Relaxed structures from a DFT study of Cu on B's site in BAs (F-43m)

They can include metastable forms and reference structures, such as a clean host or a free molecule. Learned potentials proposed many of the starting structures, and made any amorphous part.

A periodic cell (As64B63Cu), relaxed in r2SCAN:
128
Lattice="-9.5689 0 9.5689 0 9.5689 9.5689 -9.5689 9.5689 0" pbc="T T T"
As -3.59 3.59 3.587
As -5.985 5.983 3.584
As -8.377 8.376 3.585
As -10.766 10.768 3.59
B -2.394 2.393 4.785
B -9.565 4.785 4.781
B -4.786 4.786 4.782
B -7.179 7.179 4.782
B -9.57 9.57 4.781
B -4.786 9.566 4.781
As -5.985 3.588 5.981
As -8.374 5.982 5.979
As -3.588 5.983 5.981
As -10.766 8.374 5.978
As -5.981 8.374 5.979
As -13.16 10.765 5.98
As -8.374 10.765 5.979
As -10.765 13.16 5.979
B -4.791 2.388 7.178
B -11.96 4.786 7.174
B -7.179 4.786 7.176
B -2.39 4.786 7.178
B -9.57 7.178 7.173
B -4.782 7.18 7.176
B -11.962 9.569 7.173
B -7.177 9.569 7.174
B -9.569 11.961 7.173
As -8.379 3.591 8.373
As -10.766 5.985 8.371
As -5.98 5.983 8.37
As -13.158 8.373 8.368
As -8.373 8.373 8.371
As -3.586 8.378 8.373
As -15.561 10.753 8.372
As -10.766 10.766 8.37
As -5.982 10.765 8.371
As -13.16 13.157 8.371
As -8.372 13.156 8.369
As -10.754 15.553 8.367
B -7.168 2.406 9.568
B -9.571 4.788 9.567
B -4.785 4.785 9.562
B -11.963 7.178 9.567
B -7.175 7.178 9.566
B -14.355 9.567 9.564
B -9.569 9.569 9.566
B -4.783 9.571 9.566
B -11.963 11.96 9.565
B -7.177 11.96 9.566
B -9.567 14.351 9.564
B -11.967 16.733 9.566
As -15.56 8.373 10.749
As -10.767 3.596 10.765
As -13.161 5.984 10.763
As -8.374 5.985 10.762
As -10.766 8.374 10.764
As -5.98 8.376 10.761
As -13.158 10.762 10.759
As -8.373 10.765 10.763
As -3.59 10.767 10.762
As -15.54 13.168 10.765
As -10.763 13.155 10.759
As -5.982 13.158 10.762
As -13.165 15.539 10.763
As -8.372 15.554 10.752
As -17.887 10.869 10.862
As -10.851 17.877 10.853
B -11.963 4.79 11.958
B -7.177 4.787 11.956
B -14.36 7.182 11.955
B -9.569 7.177 11.959
B -4.781 7.178 11.954
B -16.737 9.571 11.968
B -11.962 9.569 11.958
B -7.176 9.57 11.958
B -19.13 11.996 11.99
B -14.352 11.959 11.954
B -9.569 11.961 11.958
B -4.786 11.961 11.958
B -11.958 14.35 11.954
B -7.18 14.354 11.955
B -9.57 16.729 11.968
B -11.983 19.131 11.981
As -10.766 5.982 13.157
As -13.159 8.374 13.154
As -8.373 8.374 13.153
As -15.541 10.77 13.162
As -10.763 10.763 13.153
As -5.982 10.765 13.156
As -17.945 13.178 13.172
As -13.157 13.156 13.152
As -8.374 13.158 13.155
As -10.768 15.537 13.164
As -15.548 15.552 13.151
As -13.172 17.944 13.169
B -9.566 4.782 14.346
B -7.174 7.173 14.343
B -4.781 9.567 14.346
B -16.747 11.961 14.349
B -11.958 11.959 14.347
B -14.35 14.352 14.346
B -11.959 16.746 14.347
B -11.959 7.181 14.353
B -9.569 9.568 14.351
B -7.181 11.958 14.353
As -13.166 10.77 15.536
As -15.548 13.155 15.545
As -10.769 13.17 15.534
As -17.941 15.526 15.524
As -13.155 15.55 15.544
As -15.531 17.939 15.526
As -10.755 8.373 15.554
As -8.375 10.756 15.554
B -11.969 9.573 16.732
B -14.352 11.96 16.743
B -9.574 11.977 16.727
B -16.741 14.345 16.737
B -19.109 16.702 16.701
B -14.348 16.742 16.737
B -16.712 19.113 16.705
As -17.851 17.837 17.844
As -10.859 10.868 17.88
As -13.175 13.178 17.941
As -15.528 15.527 17.936
B -11.99 11.995 19.126
B -14.35 14.351 19.132
B -16.708 16.703 19.106
Cu -19.106 19.125 19.106

A periodic cell (As64B63Cu, charge -1, atomic moments summing to 0.7 μB), relaxed in r2SCAN with forces of up to 0.14 eV/Å left:
128
Lattice="-9.5689 0 9.5689 0 9.5689 9.5689 -9.5689 9.5689 0" pbc="T T T"
As -3.589 3.588 3.586
As -5.984 5.982 3.584
As -8.374 8.378 3.582
As -10.765 10.767 3.583
B -2.391 2.391 4.784
B -4.787 4.785 4.783
B -7.181 7.18 4.782
B -9.57 9.571 4.78
As -5.985 3.585 5.981
As -8.374 5.98 5.979
As -3.589 5.983 5.981
As -10.765 8.374 5.976
As -5.981 8.373 5.978
As -13.161 10.765 5.98
As -8.373 10.765 5.976
As -10.765 13.159 5.98
B -7.183 4.782 7.179
B -9.571 7.177 7.175
B -4.786 7.179 7.179
B -11.963 9.567 7.173
B -7.177 9.571 7.174
B -14.359 11.957 7.181
B -9.567 11.962 7.174
B -11.956 14.359 7.181
As -8.378 3.581 8.376
As -10.765 5.977 8.371
As -5.983 5.98 8.372
As -13.16 8.37 8.369
As -8.374 8.373 8.369
As -3.587 8.377 8.372
As -15.563 10.754 8.372
As -10.766 10.764 8.368
As -5.979 10.766 8.37
As -13.156 13.156 8.371
As -8.37 13.159 8.369
As -10.753 15.56 8.371
B -9.571 4.782 9.569
B -4.784 4.787 9.567
B -11.962 7.175 9.565
B -7.179 7.178 9.568
B -14.356 9.567 9.564
B -9.57 9.569 9.567
B -4.784 9.572 9.568
B -16.732 11.974 9.582
B -11.961 11.959 9.567
B -7.176 11.962 9.566
B -9.567 14.354 9.565
B -11.972 16.735 9.576
As -10.766 3.585 10.764
As -13.161 5.981 10.762
As -8.374 5.978 10.763
As -15.559 8.374 10.754
As -10.767 8.37 10.763
As -5.979 8.373 10.762
As -13.159 10.761 10.761
As -8.371 10.765 10.764
As -3.587 10.767 10.762
As -15.537 13.167 10.76
As -10.763 13.157 10.76
As -5.982 13.16 10.762
As -13.163 15.541 10.759
As -8.372 15.56 10.751
As -10.85 17.889 10.846
As -17.882 10.848 10.858
B -11.96 4.787 11.957
B -7.177 4.782 11.959
B -14.357 7.182 11.955
B -9.569 7.176 11.959
B -4.78 7.178 11.958
B -16.724 9.585 11.979
B -11.961 9.569 11.959
B -7.177 9.567 11.96
B -19.121 11.991 11.989
B -14.352 11.961 11.958
B -9.571 11.96 11.959
B -4.788 11.96 11.958
B -11.959 14.354 11.956
B -7.184 14.357 11.954
B -9.578 16.735 11.968
B -11.988 19.127 11.984
As -15.547 15.547 13.149
As -10.765 5.981 13.158
As -13.158 8.373 13.156
As -8.372 8.37 13.158
As -15.535 10.761 13.167
As -10.765 10.763 13.158
As -5.983 10.764 13.159
As -17.95 13.174 13.172
As -13.155 13.157 13.15
As -8.375 13.157 13.155
As -10.762 15.542 13.16
As -13.171 17.95 13.169
B -16.745 11.963 14.347
B -11.963 11.963 14.35
B -14.351 14.352 14.349
B -16.739 16.74 14.346
B -11.961 16.747 14.346
B -14.351 19.133 14.348
B -11.957 7.182 14.355
B -14.354 9.571 14.352
B -9.568 9.568 14.352
B -7.185 11.956 14.356
B -19.133 14.353 14.35
B -9.571 14.355 14.351
As -13.169 10.762 15.534
As -15.55 13.153 15.546
As -10.762 13.166 15.536
As -17.944 15.531 15.528
As -13.152 15.549 15.544
As -15.53 17.943 15.526
As -10.756 8.374 15.557
As -8.376 10.753 15.56
B -11.983 9.583 16.722
B -14.351 11.964 16.741
B -9.584 11.973 16.731
B -16.74 14.352 16.737
B -11.963 14.351 16.742
B -19.106 16.711 16.708
B -14.35 16.74 16.736
B -16.711 19.106 16.708
As -17.852 17.847 17.85
As -10.863 10.847 17.88
As -13.175 13.173 17.948
As -15.531 15.532 17.941
B -11.992 11.991 19.119
B -14.353 14.353 19.128
B -16.71 16.712 19.103
Cu -19.109 19.129 19.107

A periodic cell (As64B63Cu, charge +1, atomic moments summing to 0.7 μB), relaxed in r2SCAN:
128
Lattice="-9.5689 0 9.5689 0 9.5689 9.5689 -9.5689 9.5689 0" pbc="T T T"
B -4.784 4.784 0.001
B -9.565 7.161 2.403
As -3.589 3.588 3.585
As -5.983 5.982 3.585
As -8.375 8.376 3.59
As -10.764 10.764 3.591
B -4.784 0.004 4.78
B -2.392 2.392 4.782
B -9.56 4.785 4.782
B -4.784 4.784 4.78
B -0.004 4.784 4.781
B -11.96 7.178 4.781
B -7.177 7.176 4.782
B -9.569 9.568 4.783
B -4.785 9.561 4.782
B -7.178 11.96 4.782
As -5.982 3.588 5.979
As -8.373 5.982 5.979
As -3.589 5.982 5.979
As -10.766 8.373 5.98
As -5.983 8.373 5.979
As -13.158 10.765 5.979
As -8.375 10.765 5.98
As -10.766 13.158 5.979
B -4.784 2.392 7.174
B -11.96 4.785 7.175
B -7.177 4.783 7.173
B -2.392 4.785 7.174
B -14.35 7.176 7.173
B -9.569 7.176 7.173
B -4.786 7.175 7.173
B -11.96 9.569 7.173
B -7.178 9.568 7.173
B -9.569 11.961 7.173
B -4.786 11.96 7.175
B -7.176 14.351 7.173
As -8.376 3.591 8.374
As -10.765 5.984 8.371
As -5.984 5.981 8.37
As -13.155 8.374 8.37
As -8.374 8.372 8.37
As -3.596 8.376 8.371
As -15.547 10.76 8.371
As -10.765 10.765 8.37
As -5.986 10.765 8.37
As -13.156 13.157 8.371
As -8.373 13.156 8.37
As -10.76 15.55 8.371
Cu -9.562 -0.001 9.562
B -7.157 2.408 9.563
B -9.57 4.785 9.566
B -4.785 4.785 9.557
B -11.961 7.176 9.566
B -7.178 7.175 9.566
B -2.41 7.159 9.561
B -14.35 9.568 9.565
B -9.569 9.568 9.565
B -4.788 9.569 9.565
B -11.96 11.961 9.565
B -7.177 11.961 9.566
B -9.568 14.351 9.564
As -10.764 3.591 10.76
As -13.157 5.982 10.763
As -8.375 5.982 10.761
As -15.547 8.375 10.758
As -10.765 8.373 10.762
As -5.985 8.374 10.761
As -13.154 10.764 10.76
As -8.374 10.765 10.762
As -3.596 10.764 10.76
As -15.534 13.172 10.769
As -10.764 13.156 10.76
As -5.983 13.158 10.762
As -13.173 15.535 10.768
As -8.375 15.55 10.756
As -17.85 10.863 10.865
As -10.869 17.856 10.861
B -11.961 4.784 11.957
B -7.178 4.785 11.956
B -14.353 7.176 11.957
B -9.569 7.175 11.958
B -4.786 7.178 11.956
B -16.722 9.569 11.978
B -11.961 9.567 11.957
B -7.177 9.569 11.957
B -2.417 9.567 11.982
B -19.134 11.984 11.982
B -14.35 11.959 11.955
B -9.569 11.961 11.957
B -4.786 11.961 11.957
B -11.959 14.351 11.955
B -7.178 14.354 11.957
As -10.766 5.981 13.154
As -13.157 8.373 13.153
As -8.374 8.374 13.152
As -15.533 10.772 13.17
As -10.764 10.764 13.151
As -5.983 10.766 13.154
As -17.94 13.176 13.173
As -13.158 13.158 13.154
As -8.374 13.158 13.153
As -10.773 15.536 13.168
As -15.551 15.55 13.154
As -13.177 17.94 13.173
B -11.96 7.176 14.349
B -7.177 7.177 14.347
B -9.569 9.568 14.346
B -11.959 11.959 14.346
B -7.177 11.961 14.35
B -14.352 14.352 14.349
As -10.761 8.375 15.543
As -13.174 10.772 15.53
As -8.375 10.76 15.544
As -15.551 13.157 15.547
As -10.774 13.171 15.532
As -17.938 15.533 15.53
As -13.158 15.55 15.547
As -15.532 17.938 15.53
B -9.563 7.15 16.714
B -11.983 9.567 16.719
B -9.566 11.975 16.725
B -16.717 19.132 16.713
As -10.871 10.861 17.848
As -17.844 17.846 17.84
As -13.177 13.176 17.936
As -15.533 15.533 17.935
B -11.986 11.983 19.131
B -16.717 16.719 19.128

A periodic cell (As27B26Cu, charge +2), relaxed in HSE06:
54
Lattice="-7.1767 0 7.1767 0 7.1767 7.1767 -7.1767 7.1767 0" pbc="T T T"
B -2.446 2.43 0.018
B -4.749 4.731 0.018
B -0.03 2.396 2.373
B -2.395 4.784 2.408
B -4.79 7.141 2.368
As -3.598 3.581 3.585
As -5.995 5.977 3.58
As -8.376 8.361 3.58
B -4.782 0.003 4.778
B -2.397 2.381 4.768
B -4.798 4.78 4.768
B -7.186 7.169 4.77
B -2.413 7.158 4.778
B -4.797 9.557 4.778
B -7.182 11.934 4.774
As -6 3.602 5.968
As -8.379 5.978 5.97
As -3.616 5.982 5.969
As -10.756 8.356 5.97
As -5.993 8.36 5.97
As -8.371 10.735 5.968
B -4.78 2.401 7.112
B -2.414 4.761 7.112
B -7.189 4.787 7.172
B -9.57 7.166 7.172
B -4.802 7.171 7.172
B -7.183 9.55 7.172
As -8.387 3.605 8.366
As -10.751 5.966 8.365
As -5.997 5.982 8.365
As -8.375 8.356 8.365
As -3.62 8.372 8.365
As -5.985 10.733 8.366
As -10.774 10.757 8.389
As -13.047 8.491 8.477
As -8.501 13.024 8.476
B -2.405 7.197 9.544
B -7.165 11.943 9.549
B -4.801 4.783 9.553
B -7.186 7.169 9.572
B -9.571 9.555 9.553
B -4.8 9.554 9.585
As -8.367 5.981 10.775
As -10.77 8.38 10.763
As -6.004 8.357 10.775
As -13.156 10.754 10.758
As -8.392 10.761 10.758
As -10.778 13.134 10.763
B -7.19 9.581 11.951
B -9.574 11.958 11.954
As -8.54 8.539 13.102
As -13.008 12.975 13.102
As -10.774 10.757 13.15
Cu -7.185 7.169 14.24

A periodic cell (As27B26Cu, charge +1, net moment 1 μB), relaxed in HSE06 with forces of up to 0.22 eV/Å left:
54
Lattice="-7.1767 0 7.1767 0 7.1767 7.1767 -7.1767 7.1767 0" pbc="T T T"
B -2.399 0.027 2.397
B -4.783 2.395 2.403
B -7.156 4.774 2.4
As -3.583 3.596 3.589
As -5.976 5.989 3.598
As -8.366 8.38 3.598
B -4.762 0.004 4.766
B -7.183 2.422 4.763
B -2.388 2.401 4.785
B -9.562 4.793 4.784
B -4.779 4.79 4.784
B -7.172 7.184 4.785
As -5.989 3.606 5.975
As -8.367 5.99 5.98
As -3.591 6.001 5.975
As -10.753 8.368 5.976
As -5.975 8.379 5.979
As -8.354 10.763 5.974
B -4.781 2.401 7.131
B -2.386 4.79 7.131
B -9.597 2.436 7.175
B -11.921 4.756 7.175
B -7.175 4.797 7.179
B -9.562 7.18 7.179
B -4.781 7.188 7.179
B -7.168 9.571 7.179
As -8.373 3.606 8.368
As -10.751 5.982 8.369
As -5.981 5.995 8.367
As -8.363 8.373 8.368
As -3.591 8.388 8.368
As -10.76 10.772 8.395
As -5.97 10.762 8.368
As -13.055 8.485 8.513
As -8.465 13.059 8.511
B -7.186 2.419 9.577
B -9.56 4.796 9.579
B -4.786 4.799 9.56
B -11.943 7.165 9.573
B -7.171 7.184 9.572
B -9.556 9.569 9.56
As -8.359 5.993 10.773
As -10.756 8.39 10.769
As -5.984 8.374 10.774
As -13.144 10.771 10.766
As -8.373 10.773 10.766
As -10.764 13.156 10.769
B -9.581 7.188 11.942
B -14.336 11.946 11.938
B -11.955 9.576 11.962
As -8.495 8.521 13.089
As -13.025 13.023 13.088
As -10.759 10.774 13.161
Cu -7.171 7.184 14.289

A periodic cell (As27B26Cu, charge -2), relaxed in HSE06 with forces of up to 0.13 eV/Å left:
54
Lattice="-7.1767 0 7.1767 0 7.1767 7.1767 -7.1767 7.1767 0" pbc="T T T"
As -3.587 3.59 3.581
As -5.985 5.987 3.569
As -8.367 8.368 3.569
B -9.572 4.781 4.79
B -4.79 4.791 4.788
B -7.176 7.178 4.787
B -9.562 9.564 4.788
As -5.98 3.578 5.98
As -8.373 5.98 5.978
As -3.576 5.982 5.979
As -10.776 8.374 5.979
As -5.979 8.376 5.978
As -8.372 10.778 5.98
B -7.174 4.783 7.181
B -9.571 7.18 7.181
B -4.781 7.176 7.181
B -11.937 9.595 7.211
B -7.179 9.573 7.181
B -9.591 11.937 7.211
As -8.366 3.572 8.365
As -10.781 5.988 8.366
As -5.978 5.98 8.373
As -13.088 8.444 8.436
As -8.374 8.375 8.374
As -3.571 8.367 8.366
As -10.765 10.766 8.363
As -5.987 10.783 8.365
As -8.441 13.088 8.437
B -9.563 4.791 9.562
B -11.946 7.208 9.59
B -7.176 7.177 9.577
B -14.323 9.583 9.588
B -9.57 9.572 9.581
B -4.789 9.565 9.563
B -7.205 11.949 9.588
B -11.959 11.96 9.581
B -9.583 14.325 9.59
As -8.371 5.984 10.775
As -10.763 8.361 10.766
As -5.981 8.372 10.775
As -13.17 10.768 10.767
As -8.359 10.764 10.767
As -10.766 13.171 10.766
B -9.586 7.21 11.949
B -11.942 14.322 11.949
B -11.957 9.575 11.967
B -7.207 9.587 11.951
B -14.322 11.945 11.951
As -8.441 8.445 13.083
As -13.087 13.088 13.083
As -10.765 10.766 13.172
Cu -7.176 7.178 14.344
B -9.576 9.579 14.326
B -11.953 11.954 14.326

A periodic cell (As27B26Cu, charge -1, net moment 1 μB), relaxed in HSE06 with forces of up to 0.19 eV/Å left:
54
Lattice="-7.1767 0 7.1767 0 7.1767 7.1767 -7.1767 7.1767 0" pbc="T T T"
B -7.18 4.767 2.42
B -9.582 7.172 2.419
B -4.769 7.183 2.421
B -7.171 9.588 2.421
As -3.588 3.589 3.585
As -5.979 5.98 3.595
As -8.372 8.374 3.595
B -9.57 4.783 4.788
B -4.781 4.783 4.798
B -7.176 7.177 4.794
B -9.57 9.571 4.798
As -5.991 3.581 5.977
As -8.374 5.98 5.981
As -3.577 5.993 5.978
As -10.774 8.361 5.978
As -5.978 8.375 5.981
As -8.36 10.773 5.978
B -7.177 4.783 7.182
B -9.572 7.175 7.183
B -4.78 7.179 7.183
B -11.964 9.568 7.181
B -7.174 9.572 7.183
B -9.564 11.963 7.18
As -8.373 3.579 8.364
As -10.777 5.98 8.364
As -5.981 5.983 8.368
As -8.371 8.372 8.368
As -3.575 8.374 8.364
As -10.764 10.766 8.372
As -5.979 10.776 8.364
As -13.1 8.435 8.493
As -8.427 13.097 8.491
B -9.565 4.789 9.567
B -4.786 4.787 9.571
B -7.176 7.177 9.572
B -9.566 9.568 9.571
B -4.786 9.565 9.567
As -8.368 5.985 10.768
As -10.763 8.368 10.763
As -5.983 8.37 10.768
As -13.163 10.766 10.762
As -8.366 10.765 10.762
As -10.764 13.164 10.763
B -9.588 7.204 11.936
B -7.201 9.591 11.936
B -14.327 11.94 11.937
B -11.941 14.327 11.937
B -11.958 9.572 11.965
As -8.458 8.467 13.069
As -13.071 13.064 13.07
As -10.764 10.766 13.166
Cu -7.175 7.179 14.312
B -9.583 9.587 14.327
B -11.946 11.944 14.327

A periodic cell (As27B26Cu, net moment 2 μB), relaxed in HSE06 with forces of up to 0.22 eV/Å left:
54
Lattice="-7.1767 0 7.1767 0 7.1767 7.1767 -7.1767 7.1767 0" pbc="T T T"
B -4.751 4.75 0.002
B -2.405 0.007 2.401
B -4.79 2.387 2.405
B -2.385 4.792 2.405
B -4.77 7.172 2.401
As -3.588 3.589 3.587
As -5.984 5.984 3.582
As -8.368 8.371 3.582
B -7.192 2.415 4.776
B -9.568 4.786 4.788
B -4.787 4.788 4.784
B -11.942 7.165 4.777
B -7.176 7.178 4.785
B -9.565 9.567 4.784
B -4.784 9.57 4.788
As -5.987 3.597 5.975
As -8.372 5.982 5.977
As -3.593 5.988 5.976
As -10.759 8.367 5.976
As -5.98 8.373 5.977
As -8.365 10.759 5.975
B -9.601 2.428 7.178
B -4.765 2.414 7.159
B -7.177 4.791 7.182
B -2.41 4.765 7.159
B -9.565 7.177 7.182
B -4.787 7.179 7.182
B -7.175 9.565 7.182
As -8.375 3.596 8.368
As -10.759 5.978 8.368
As -5.982 5.985 8.373
As -8.37 8.371 8.373
As -3.593 8.378 8.368
As -10.764 10.766 8.376
As -5.977 10.759 8.368
As -13.06 8.477 8.471
As -8.469 13.055 8.47
B -7.179 2.411 9.579
B -4.786 4.788 9.571
B -7.176 7.178 9.579
B -9.566 9.568 9.571
B -7.173 11.944 9.579
As -8.364 5.988 10.78
As -10.764 8.374 10.764
As -5.988 8.368 10.78
As -13.158 10.764 10.762
As -8.371 10.768 10.762
As -10.764 13.158 10.764
B -9.586 7.19 11.954
B -14.336 11.941 11.953
As -8.496 8.506 13.091
As -13.033 13.026 13.091
As -10.764 10.766 13.16
Cu -7.176 7.178 14.301

A periodic cell (As27B26Cu), relaxed in HSE06 with forces of up to 0.15 eV/Å left:
54
Lattice="-7.1767 0 7.1767 0 7.1767 7.1767 -7.1767 7.1767 0" pbc="T T T"
B -4.781 2.392 2.387
B -0.011 2.413 2.425
B -7.164 4.766 2.425
B -9.578 7.189 2.421
B -4.775 7.167 2.421
As -3.588 3.59 3.591
As -5.973 5.975 3.619
As -8.379 8.381 3.619
B -4.775 4.777 4.809
B -7.176 7.178 4.797
B -9.577 9.578 4.809
As -6.003 3.58 5.977
As -8.377 5.979 5.982
As -3.574 6.004 5.979
As -10.778 8.352 5.979
As -5.975 8.377 5.982
As -8.35 10.775 5.977
B -4.819 2.362 7.154
B -7.181 4.785 7.181
B -2.356 4.816 7.154
B -9.573 7.173 7.181
B -4.779 7.183 7.181
B -7.171 9.571 7.181
As -8.376 3.583 8.365
As -10.778 5.979 8.364
As -5.982 5.986 8.364
As -8.37 8.37 8.364
As -3.574 8.377 8.364
As -10.764 10.766 8.384
As -5.976 10.773 8.365
As -13.116 8.428 8.541
As -8.413 13.105 8.541
B -9.571 4.787 9.564
B -4.789 4.791 9.559
B -7.176 7.178 9.566
B -9.563 9.564 9.559
As -8.37 5.984 10.761
As -10.758 8.375 10.765
As -5.982 8.372 10.761
As -13.157 10.77 10.764
As -8.372 10.762 10.764
As -10.77 13.158 10.765
B -9.585 7.198 11.923
B -4.767 7.158 11.923
B -7.199 9.591 11.92
B -14.33 11.941 11.92
B -11.958 9.572 11.957
B -9.571 11.96 11.957
As -8.46 8.477 13.07
As -13.069 13.055 13.07
As -10.764 10.766 13.164
Cu -7.176 7.178 14.306
B -9.586 9.592 14.322
B -11.943 11.94 14.322

A periodic cell (As27B26Cu, charge +2), relaxed in DD-RSH-CAM:
54
Lattice="-7.1767 0 7.1767 0 7.1767 7.1767 -7.1767 7.1767 0" pbc="T T T"
B -2.442 2.426 0.018
B -4.753 4.735 0.018
B -0.031 2.396 2.374
B -2.395 4.783 2.407
B -4.789 7.139 2.369
As -3.598 3.58 3.585
As -5.995 5.977 3.581
As -8.377 8.361 3.581
B -2.397 2.382 4.769
B -4.798 4.78 4.768
B -7.186 7.169 4.771
B -2.412 7.157 4.776
B -4.797 9.557 4.777
B -7.183 11.935 4.773
As -6 3.602 5.967
As -8.379 5.978 5.97
As -3.616 5.982 5.969
As -10.756 8.356 5.969
As -5.993 8.36 5.97
As -8.371 10.736 5.967
B -4.781 2.4 7.113
B -2.414 4.761 7.113
B -7.189 4.787 7.172
B -9.57 7.166 7.172
B -4.802 7.171 7.172
B -7.183 9.551 7.172
As -8.387 3.605 8.365
As -10.752 5.966 8.364
As -5.997 5.982 8.364
As -8.375 8.356 8.364
As -3.62 8.372 8.364
As -5.985 10.733 8.365
As -10.774 10.757 8.39
As -13.04 8.498 8.487
As -8.507 13.017 8.485
B -2.405 7.198 9.546
B -4.802 4.784 9.553
B -7.186 7.169 9.571
B -9.57 9.554 9.553
B -4.8 9.555 9.584
B -7.164 11.943 9.55
As -8.367 5.981 10.772
As -10.769 8.379 10.764
As -6.004 8.357 10.773
As -13.157 10.755 10.759
As -8.391 10.76 10.759
As -10.779 13.135 10.764
B -7.189 9.58 11.949
B -4.783 7.181 11.953
B -9.574 11.957 11.954
As -8.542 8.539 13.092
As -13.006 12.975 13.092
As -10.774 10.757 13.152
Cu -7.185 7.169 14.249

A periodic cell (As27B26Cu, charge +1, net moment 1 μB), relaxed in DD-RSH-CAM:
54
Lattice="-7.1767 0 7.1767 0 7.1767 7.1767 -7.1767 7.1767 0" pbc="T T T"
B -2.397 0.026 2.396
B -4.783 2.395 2.4
B -7.157 4.776 2.399
As -3.583 3.596 3.588
As -5.976 5.989 3.596
As -8.366 8.379 3.596
B -4.766 0.005 4.768
B -7.183 2.418 4.766
B -2.387 2.401 4.786
B -9.565 4.791 4.783
B -4.779 4.791 4.786
B -7.171 7.184 4.785
As -5.989 3.604 5.974
As -8.368 5.989 5.978
As -3.588 6.001 5.975
As -10.754 8.367 5.975
As -5.974 8.38 5.978
As -8.354 10.764 5.974
B -4.784 2.398 7.132
B -2.382 4.793 7.132
B -9.592 2.43 7.172
B -11.927 4.761 7.172
B -7.174 4.797 7.178
B -9.561 7.181 7.179
B -4.781 7.187 7.179
B -7.168 9.572 7.178
As -8.372 3.604 8.366
As -10.754 5.982 8.366
As -5.98 5.994 8.368
As -8.363 8.374 8.368
As -3.589 8.386 8.365
As -10.76 10.772 8.393
As -5.971 10.764 8.366
As -13.054 8.486 8.512
As -8.465 13.06 8.511
B -7.185 2.416 9.576
B -9.56 4.796 9.576
B -4.786 4.798 9.563
B -11.945 7.166 9.573
B -7.171 7.184 9.572
B -9.556 9.57 9.563
As -8.359 5.993 10.771
As -10.753 8.384 10.771
As -5.984 8.376 10.771
As -13.151 10.774 10.768
As -8.368 10.771 10.768
As -10.766 13.161 10.771
B -9.577 7.186 11.944
B -14.337 11.95 11.942
B -11.955 9.577 11.96
As -8.487 8.512 13.088
As -13.033 13.033 13.088
As -10.759 10.773 13.166
Cu -7.171 7.184 14.299

A periodic cell (As27B26Cu, charge -2), relaxed in DD-RSH-CAM with forces of up to 0.19 eV/Å left:
54
Lattice="-7.1767 0 7.1767 0 7.1767 7.1767 -7.1767 7.1767 0" pbc="T T T"
As -3.587 3.59 3.579
As -5.986 5.987 3.569
As -8.366 8.368 3.569
B -9.572 4.781 4.791
B -4.789 4.791 4.787
B -7.176 7.178 4.787
B -9.562 9.564 4.787
As -5.98 3.579 5.979
As -8.373 5.98 5.978
As -3.576 5.981 5.978
As -10.775 8.374 5.978
As -5.979 8.376 5.979
As -8.372 10.777 5.979
B -7.174 4.783 7.182
B -9.571 7.18 7.181
B -4.781 7.176 7.181
B -11.937 9.596 7.21
B -7.179 9.573 7.181
B -9.592 11.936 7.21
As -8.366 3.572 8.365
As -10.781 5.988 8.366
As -5.978 5.98 8.374
As -13.083 8.449 8.44
As -8.374 8.375 8.374
As -3.571 8.367 8.365
As -10.765 10.766 8.362
As -5.987 10.783 8.364
As -8.446 13.083 8.441
B -9.562 4.791 9.562
B -11.946 7.207 9.592
B -7.176 7.177 9.578
B -14.324 9.584 9.589
B -9.57 9.572 9.582
B -4.789 9.565 9.562
B -7.204 11.948 9.589
B -11.959 11.96 9.582
B -9.583 14.326 9.592
As -8.372 5.983 10.775
As -10.763 8.361 10.767
As -5.981 8.373 10.774
As -13.171 10.768 10.767
As -8.358 10.764 10.767
As -10.766 13.172 10.767
B -9.587 7.21 11.949
B -11.942 14.323 11.949
B -11.957 9.575 11.967
B -7.206 9.588 11.951
B -14.323 11.945 11.951
As -8.445 8.448 13.078
As -13.084 13.084 13.079
As -10.765 10.766 13.172
Cu -7.176 7.178 14.344
B -9.577 9.579 14.326
B -11.952 11.953 14.327

A periodic cell (As27B26Cu, charge -1, net moment 1 μB), relaxed in DD-RSH-CAM with forces of up to 0.24 eV/Å left:
54
Lattice="-7.1767 0 7.1767 0 7.1767 7.1767 -7.1767 7.1767 0" pbc="T T T"
B -7.179 4.766 2.421
B -9.583 7.173 2.42
B -4.768 7.181 2.422
B -7.172 9.589 2.422
As -3.588 3.589 3.584
As -5.979 5.98 3.595
As -8.372 8.374 3.595
B -9.57 4.783 4.788
B -4.781 4.783 4.798
B -7.176 7.177 4.795
B -9.571 9.571 4.798
As -5.991 3.581 5.977
As -8.374 5.98 5.98
As -3.578 5.993 5.977
As -10.774 8.362 5.977
As -5.978 8.375 5.981
As -8.36 10.773 5.977
B -4.786 2.393 7.179
B -7.177 4.783 7.182
B -9.572 7.175 7.183
B -4.78 7.179 7.183
B -7.174 9.572 7.183
B -9.565 11.962 7.179
As -8.373 3.579 8.364
As -10.777 5.98 8.364
As -5.981 5.983 8.368
As -8.371 8.372 8.368
As -3.575 8.375 8.364
As -10.764 10.766 8.372
As -5.978 10.776 8.364
As -13.094 8.441 8.498
As -8.432 13.091 8.495
B -9.565 4.789 9.567
B -4.786 4.787 9.572
B -7.176 7.177 9.572
B -9.566 9.567 9.571
B -4.786 9.565 9.567
As -8.369 5.984 10.767
As -10.763 8.368 10.764
As -5.983 8.37 10.768
As -13.163 10.767 10.763
As -8.365 10.765 10.763
As -10.765 13.164 10.763
B -9.588 7.202 11.936
B -7.2 9.592 11.936
B -14.328 11.94 11.936
B -11.94 14.328 11.936
B -11.958 9.572 11.965
As -8.462 8.471 13.065
As -13.068 13.061 13.066
As -10.764 10.766 13.167
Cu -7.174 7.18 14.316
B -9.583 9.587 14.327
B -11.945 11.944 14.327
